Computed values

Ti-Ru-Ga compound Ti<sub>2</sub>Ru<sub>3</sub>Ga (P-3m1), (10-10) face, 11.1-Å-thick slab by r2SCAN+SOC (remark: doubtful: it includes the strain energy of another functional's geometry) -> specific surface energy 2.7 J/m2
Li<sub>4</sub>NbFe<sub>3</sub>O<sub>12</sub> (lithium niobium iron oxide) (P2), neutral lithium on the iron site (site 3 of 3), supercell size: 40 atoms by HISS (remark: not the ground state) -> calculated energy of the lowest unoccupied state relative to the highest occupied state 1.627 eV, M<sub>tot</sub> per cell 15 μ_B, highest spin moment of any atom 2.856 μ_B
Hf-Mo-Zn compound Hf<sub>2</sub>MoZn<sub>2</sub> (Cmmm) by DFT (r2SCAN) -> formation energy from the elements -0.1 eV atom⁻¹
Pt6Cu5As (Immm), neutral Pt vacancy (next to 1 As, 7 Cu and 4 Pt), 36-atom cell, from the pure elements by PET-MAD-S 1.6 (machine-learned potential) -> defect formation enthalpy ΔH<sub>f</sub> 1.3 eV
Pd-Ni-Zn compound Pd<sub>3</sub>NiZn<sub>2</sub> (Cmmm), (010) face, 19.0-Å-thick slab by DFT (PBEsol) -> net magnetization 0.0 Bohr magnetons per atom
titanium dibromide (TiBr<sub>2</sub>) (C2/m) by PBEsol+DMFT -> maximum long-time d-shell magnetic moment in the paramagnetic phase 0.271 μ_B, largest instantaneous d-shell moment m<sub>inst</sub> 1.614 μ_B
SrTe2 (I4/mcm), (100) surface, 10.4 Å film by hybrid DFT (HSE06) -> calculated minimum direct band gap 1.950 eV
Na-Li-Ca-Bi compound Na<sub>2</sub>Li<sub>2</sub>CaBi<sub>2</sub> (R-3m) by DFT (PBEsol) -> elastic stiffness coefficient c<sub>13</sub> 13.88 GPa, elastic stiffness coefficient c<sub>33</sub> 42.30 GPa, elastic stiffness coefficient c<sub>44</sub> 16.93 GPa, ν (Hill average) 0.208
Ruddlesden-Popper Ba<sub>2</sub>ZrO<sub>4</sub> (I4/mmm), arsenic at the oxygen position (next to 2 Zr), 1/20 substitution by DFT (r2SCAN) -> M<sub>tot</sub> per cell 1 μ_B, highest spin moment of any atom 0.457 μ_B
In3P2As (P1) by mTASK -> calculated width of the largest electronic gap close to E<sub>F</sub> 1.396 eV, calculated energy of the lowest unoccupied state relative to the highest occupied state 1.396 eV
Ag<sub>2</sub>CuInS<sub>4</sub> (silver copper indium sulfide) (I-4), (100) face, 8.4-Å-thick slab by r2SCAN+D3(BJ)-ATM (remark: doubtful: it includes the strain energy of another functional's geometry) -> specific surface energy 0.6 J/m2
CrCl<sub>2</sub>I (Cmcm) by r2SCAN+rVV10 (remark: not the ground state) -> highest spin moment of any atom 2.885 μ_B
FeCo4 (P-3m1) by hybrid DFT (HSE06) -> DOS near E<sub>F</sub> (about ±0.2 eV) 0.363 states/eV per atom, spin polarization near E<sub>F</sub> -46.83 %, highest spin moment of any atom 3.015 μ_B
Ti-Zn-Sn compound Ti<sub>2</sub>ZnSn (I4/mmm) by PBEsol+DMFT -> maximum long-time d-shell magnetic moment in the paramagnetic phase 0.335 μ_B, largest instantaneous d-shell moment m<sub>inst</sub> 1.703 μ_B, quasiparticle mass enhancement 1/Z 1.368
LaZnSbS (R-3m), scandium at the lanthanum position, 1/8 substitution by DFT (PBEsol) -> ΔE<sub>sub</sub> 1.1 eV
Y-Ir compound Y<sub>3</sub>Ir (Pnma), (100) face, 7.2-Å-thick slab by PET-OMAD-S (machine-learned potential) -> specific surface energy 1.2 J/m2
YCuTe2 (P2/m), Ag substituting for Cu, 12.5% Ag by DD-r2SCANH -> calculated width of the largest electronic gap close to E<sub>F</sub> 1.065 eV, calculated energy of the lowest unoccupied state relative to the highest occupied state 1.065 eV [observed: undoped YCuTe2 (low-temperature trigonal, P-3m1): band gap 0.6 eV (ceramic)]
Sc3Hf5P8 (R-3m) by WC -> DOS near E<sub>F</sub> (about ±0.4 eV) 0.355 states/eV per atom
mercurous sulfate (Hg<sub>2</sub>SO<sub>4</sub>) (P2/c), neutral sulfur vacancy defect, 28-atom cell, chemical potentials of the pure elements by DFT-LDA -> defect formation enthalpy ΔH<sub>f</sub> 8.3 eV
Hf3TiN4 (C2/m) by PBEsol+DMFT -> maximum long-time d-shell magnetic moment in the paramagnetic phase 0.179 μ_B, largest instantaneous d-shell moment m<sub>inst</sub> 1.471 μ_B
MgCd<sub>2</sub>SSe<sub>2</sub> (P3m1), (11-20) face, 7.8-Å-thick slab by DFT (PBEsol) -> specific surface energy 0.5 J/m2
Pt-Ni compound Pt<sub>8</sub>Ni (I4/mmm), (001) face, 7.7-Å-thick slab by hybrid DFT (HSE06) -> vacuum work function 5.5 eV
TaVMn<sub>2</sub>Ir<sub>2</sub>Al<sub>2</sub> (P-4m2), neutral manganese on the vanadium site, supercell size: 32 atoms by SCAN+rVV10 -> DOS near E<sub>F</sub> (about ±0.4 eV) 0.161 states/eV per atom, spin polarization near E<sub>F</sub> 61.08 %, M<sub>tot</sub> per cell 1.991 μ_B, highest spin moment of any atom 3.157 μ_B
SrIr<sub>2</sub>Ge<sub>2</sub> (strontium iridium germanide) (I4/mmm), (100) face, 8.4-Å-thick slab by HISS (remark: doubtful: it includes the strain energy of another functional's geometry) -> specific surface energy 1.5 J/m2
RuPS (P21/c), (100) surface, 10.7 Å film by DFT (PBEsol) -> ionization energy 5.2 eV
Zn<sub>2</sub>SnSe<sub>3</sub>S (Cm) by DFT (PBEsol) -> V/N 24 Å^3/atom
thorium nitride iodide (ThNI), bromine at the iodine position in a sheet, 12.5% Br doping by DFT (PBEsol) -> calculated width of the largest electronic gap close to E<sub>F</sub> 2.591 eV, calculated energy of the lowest unoccupied state relative to the highest occupied state 2.591 eV
melilite-type Be<sub>2</sub>Y<sub>2</sub>SiO<sub>7</sub>, neutral beryllium on the silicon site, 48-atom cell, chemical potentials of the pure elements by hybrid DFT (HSE06) (remark: doubtful: it includes the strain energy of another functional's geometry) -> defect formation enthalpy ΔH<sub>f</sub> 7.8 eV
Hf-Ti-In compound Hf<sub>3</sub>TiIn (Cmcm) by MACE-MPA-0 (machine-learned potential) -> V/N 21 Å^3/atom
Ca<sub>3</sub>SiO (Imma), hafnium at the calcium position (10-fold site), 1/18 substitution by GAM (remark: doubtful) -> M<sub>tot</sub> per cell 0.366 μ_B, highest spin moment of any atom 0.099 μ_B
Al<sub>4</sub>Hf<sub>2</sub>ZrC<sub>6</sub> (aluminum hafnium zirconium carbide) (R3m), neutral carbon vacancy defect (site 1 of 6), supercell size: 52 atoms by DFT (r2SCAN) -> DOS near E<sub>F</sub> (about ±0.4 eV) 0.159 states/eV per atom
BaCuGa2 (Cmcm), (001) surface, 10.6 Å film by DFT (PBEsol) -> vacuum work function 3.6 eV